Calculated properties

lead titanium oxide (No. 38) by PBEsol+U → calculated band gap 2.01 eV
SnSiS (No. 129) by DFT-PBEsol → calculated band gap 0.00 eV
In2GaAlO6 (Cm) by LAK → calculated band gap 2.69 eV
SiO2 (P6222), +3% biaxial strain in the (10-10) plane by HSE06@PBE → calculated band gap 7.17 eV; vs observed: unstrained SiO2 (phase not stated): band gap 9.0 eV (indirect)
MnBiTe3 (C2/m) by r²SCAN+rVV10 → calculated band gap 0.00 eV
O3-NaCoO2 (R-3m) by DFT-PBE → calculated band gap 0.91 eV
hexagonal diamond elemental silicon (No. 194), -2.25% (0001) biaxial strain by DFT-r2SCAN → calculated band gap 0.62 eV; vs observed: unstrained Si (4H, P63/mmc): optical gap 1.2 eV (single crystal)
Fe7PtPd6 (No. 123), +0.75% (001) biaxial strain by DFT-PBEsol → calculated band gap 0.00 eV
potassium hydrogen fluoride (No. 140) by HSE06@PBE → calculated band gap 9.80 eV
AgSbSe2 (P3m1) by DFT-HSE06 → calculated band gap 0.77 eV; vs observed: AgSbSe2 (Fm-3m): band gap 0.58 eV (298 K)
Ba2BiTaO6 (No. 148) by HSE03 → calculated band gap 3.37 eV; vs observed: Ba2BiTaO6 (R-3): band gap 3.2 eV (film, 40 nm, optical absorption)
cadmium(II) bromide, atomically thin sheet, biaxial strain ε∥ = +0.75% by DFT-PBEsol → calculated band gap 3.32 eV
GeSiO4 (Cmmm), +1.6% biaxial strain in the (001) plane by PBE+SOC → calculated band gap 2.88 eV
Na2ClBr (No. 166), +2% equibiaxial strain in (10-10), other strain components zero by PBE0@PBE → calculated band gap 5.93 eV
V7Fe6 (R-3m) by DFT-PBEsol → calculated band gap 0.00 eV
BiSbI6, atomically thin sheet by DFT-r2SCAN → calculated band gap 2.57 eV
B3NP2 (No. 156), uniaxial [11-20] strain of +0.75% by revTPSS → calculated band gap 0.35 eV
sulvanite-type Cu3TaS4 (P-43m) by DFT-PBE → calculated band gap 1.93 eV; vs observed: band gap 2.83 eV (powder, optical spectroscopy)
SiPBr (No. 46) by GW (G0W0@PBE) → calculated band gap 1.99 eV
beta-lead(IV) oxide (No. 136) by r²SCAN+D3(BJ) (remark: doubtful: so small a gap may close between the k-points) → calculated band gap 0.09 eV; vs observed: optical gap 1.7 eV (β)
TiSnS4 (No. 8), -3% (100) biaxial strain by PBE+D3(BJ) → calculated band gap 0.00 eV
GeSb2Se4 (R-3m), +1.12% shear strain between [11-20] and [0001] by DFT (LDA) → calculated band gap 0.00 eV
HfZrO4 (Pc) by DFT-PBEsol → calculated band gap 3.75 eV
indium(II) selenide, atomically thin sheet by DFT (LDA) → calculated band gap 1.28 eV